First-principles data

calcium titanate (space group Cmcm) by r²SCAN => calculated VBM–CBM gap 2.56 eV; vs observed: CaTiO3 (Pnma): band gap 3.3 eV (powder, diffuse reflectance)
4M-yttrium fluoroselenide, at 300 K by r²SCAN => κL 2.7 W/mK, isotopically pure lattice thermal conductivity 2.7 W/mK, lattice contribution to the thermal conductivity with 100 nm grains 2.0 W/mK, thermal diffusivity of the lattice 1.5 mm²/s, CV per unit volume 1.77 MJ/(m³ K), anharmonic phonon linewidth as a percentage of phonon frequency (weighted by heat capacity) 3.6